GGA-PBE predicts that Co5Ag6Cu [P3m1, no. 156] (under biaxial strain of -1.2% in the (10-10) plane) has an atomic volume of 14.4 Å^3/atom.
PET-OMAD-S (machine-learned potential) predicts that Sn8SiC [Imm2, no. 44] has an atomic volume of 28.6 Å^3/atom.
r2SCAN meta-GGA gives γ-Ge3N4 [Fd-3m] an atomic volume of 10.0 Å^3/atom.
GGA-PBE gives HfSc3N4 [Pm-3m, no. 221] an atomic volume of 11.5 Å^3/atom.
PET-OMat-S (machine-learned potential) gives NiTa2 [Fm-3m, no. 225] an atomic volume of 17.5 Å^3/atom. In experiments on NiTa2 (I4/mcm), the volume is 15.55 Å³/atom (diffraction).
rev-vdW-DF2 predicts that GeGa2S4 [R-3m, no. 166] has an atomic volume of 19.2 Å^3/atom.
MACE-MPA-0 (machine-learned potential) predicts that CdZnSSe [Pmm2, no. 25] (under biaxial strain of +0.75% in the (100) plane) has an atomic volume of 25.1 Å^3/atom.
RPBE gives LaFeAl2O6 [Fm-3m, no. 225] (remark: not the ground state) an atomic volume of 10.8 Å^3/atom.